| formula | symmetry | experimental value | theory | remark | result |
|---|---|---|---|---|---|
| FrCuThS3 | Cmcm | - | r2SCAN+rVV10 | - | 3d-projected electron count per Cu site in the occupied bands 9.7; normalized first moment of the occupied Cu 3d projected density of states about the VBM -1.48 eV; 6d-projected electron count per Th site in the occupied bands 2.3; 5f-projected electron count per Th site in the occupied bands 0.7; normalized first moment of the occupied Th 5f projected density of states about the VBM -1.54 eV; 3p-projected electron count per S site in the occupied bands 4.7 |
| Au3 Ga4 In1 Sr2 | P4̄m2 | - | r²SCAN | - | average Bader volume per Sr atom 19.2 Å^3; average Bader volume per Au atom 28.0 Å^3; average Bader volume per In atom 23.2 Å^3; average Bader volume per Ga atom 18.3 Å^3 |
| Mg1 O6 Ru2 | P3̄1m | - | r²SCAN | - | distance to the convex hull 50 meV per atom; atomization energy per atom 4.96 eV/atom; ρ_calc 5.44 g/cm3 |
| Au3 Ca2 Ga4 Sb1 | P4̄m2 | - | r²SCAN | - | average Bader volume per Ca atom 14.9 Å^3; average Bader volume per Au atom 28.0 Å^3; average Bader volume per Ga atom 17.8 Å^3; average Bader volume per Sb atom 26.9 Å^3 |
| Co1 La1 Mg2 Sr1 | P4/mmm | - | r²SCAN | - | magnitude of the La quadrupole coupling constant 29.4 MHz; La NQR frequency ν_NQR (highest line) 6.30 MHz; principal EFG component V_zz at the Mg site -2.80 ×10²¹ V/m²; quadrupole asymmetry parameter for magnesium 0.26; magnitude of the Mg quadrupole coupling constant 13.5 MHz; Mg NQR frequency ν_NQR (highest line) 3.98 MHz |
| C8H14F2O5 | P-1 | - | r2SCAN+rVV10 | - | B/G ratio 2.22; speed of sound (longitudinal) 3.97 km/s; transverse sound velocity 2.10 km/s; average sound speed v_avg 2.35 km/s; Debye temperature (Θ_D) 346 K; κ_min 1.1 W/m-K |
| B2 Ge1 Nb1 Ta4 | I4/mcm | - | r²SCAN | metallic, and in good metals electrons carry most of the heat | B/G ratio 1.48; speed of sound (longitudinal) 5.91 km/s; transverse sound velocity 3.52 km/s; average sound speed v_avg 3.90 km/s; Debye temperature (Θ_D) 479 K; κ_min 1.2 W/m-K |
| Ag1 Ba1 H4 Na1 | P3m1 | - | r²SCAN | - | m_e* in the ab plane 0.96 m_0; electron effective mass m_e* along the c direction 1.2 m_0 |
| Ba2 F8 Ir1 | C2/m | - | r²SCAN | - | average Bader volume per Ba atom 24.6 Å^3; average Bader volume per Ir atom 12.4 Å^3; average Bader volume per F atom 16.2 Å^3 |
| Ag1 Al1 Cu2 Se4 | I4̄2m | - | r²SCAN | - | nearest-neighbour Cu–Se distance 2.39 Å; nearest-neighbour Al–Se distance 2.40 Å; nearest-neighbour Ag–Se distance 2.59 Å |
| RhNb3S6 | P-1 | - | r²SCAN | - | 4d-projected electron count per Rh site in the occupied bands 8.0; occupied Rh 4d band center relative to the Fermi level -3.18 eV; 4d-projected electron count per Nb site in the occupied bands 4.1; 3p-projected electron count per S site in the occupied bands 4.4; occupied S 3p band center relative to the Fermi level -4.37 eV |
| CuGeF6 | P21/c | - | r²SCAN | - | elastic stiffness constant C44 23.2 GPa; elastic stiffness constant C55 41.9 GPa; elastic stiffness constant C66 29.6 GPa; elastic stiffness constant C15 1.3 GPa; elastic stiffness constant C25 11.9 GPa; elastic stiffness constant C35 21.0 GPa |
| Ge1 Ir2 La4 | I4̄2d | - | r²SCAN | - | bare Drude plasma energy 1.51 eV; lowest unscreened intraband plasma energy over electric-field directions 1.32 eV; energy of the lowest plasmon mode 11.00 eV; α_s (opaque sample) 46 %; visible light transmittance of a 10 nm film 19 %; spectral width of the indefinite-permittivity range 0.00 eV |
| Ba3YHf2O9 | P-3m1 | - | r²SCAN | - | calculated band-gap energy 0.0 eV |
| Cs2 O14 Te2 U3 | P1̄ | - | r²SCAN | - | principal EFG component V_zz at the Cs site 4.14 ×10²¹ V/m²; quadrupole asymmetry parameter for cesium 0.99; magnitude of the Cs quadrupole coupling constant 0.344 MHz; Cs NQR frequency ν_NQR (highest line) 0.066 MHz; principal EFG component V_zz at the Te site -48.9 ×10²¹ V/m²; quadrupole asymmetry parameter for tellurium 0.22 |
| Ga1 O1 Y3 | Pm3̄m | - | r²SCAN | - | ε″ (interband, 0.5 eV) 2.0; ε″ (interband, 0.75 eV) 13; ε″ (interband, 1 eV) 17; ε″ (interband, 1.25 eV) 11; ε″ (interband, 1.5 eV) 17; ε″ (interband, 2 eV) 25 |
| Ag3 Se4 Te1 | C2/m | - | r²SCAN | - | calculated band-gap energy 0.0 eV |
| Lu1 Na1 Se2 | R3̄m | - | r2SCAN+rVV10 | - | 5d-projected electron count per Lu site in the occupied bands 1.9; 4f-projected electron count per Lu site in the occupied bands 14; normalized first moment of the occupied Lu 4f projected density of states about the VBM -4.21 eV; 4p-projected electron count per Se site in the occupied bands 4.9; normalized first moment of the occupied Se 4p projected density of states about the VBM -1.93 eV |
| Zr6Pt16Al7 | Fm-3m | - | r²SCAN | - | ΔH_f -1.2 eV/atom |
| 6-manganese tetraphosphide | - | - | r²SCAN | - | slope of E_g versus pressure 9.9 meV/GPa; calculated V(dE_g/dV) -1.42 eV; calculated logarithmic volume derivative of the minimum direct bandgap -1.77 eV; hydrostatic bulk modulus 144 GPa |
| Au1 Gd1 S2 | R3̄m | - | HSE06 | - | calculated band-gap energy 2.8 eV |
| Y₂Ti₂O₇ (yttrium dititanate) | C2/m | Y2Ti2O7 (Fd-3m): refractive index = 2.34 (quoted bulk value) | r2SCAN shifted to the HSE06 gap | - | long-wavelength refractive index 1.91; electronic contribution to the dielectric constant 3.65; refractive index at 589 nm 1.95; double refraction at long wavelengths 0.024; optical anisotropy Δn (589 nm) 0.028; Abbe number V_d 34 |
| Ba1 Cu2 Si3 | Cmcm | - | r²SCAN | - | L* 75; colour parameter a* 1; CIELAB b* 3; metric chroma C*_ab 3 |
| Nb1 Te1 Ti2 | P4/mmm | - | r²SCAN | - | Drude plasma frequency 3.69 eV; rms electron group velocity at E_F 3.82 ×10⁵ m/s; ρ_0λ product 15.6 ×10⁻¹⁶ Ω m²; smallest intraband plasma frequency 2.94 eV; Drude plasma energy (maximum over directions) 4.84 eV; ρ_0λ along the best axis 9.54 ×10⁻¹⁶ Ω m² |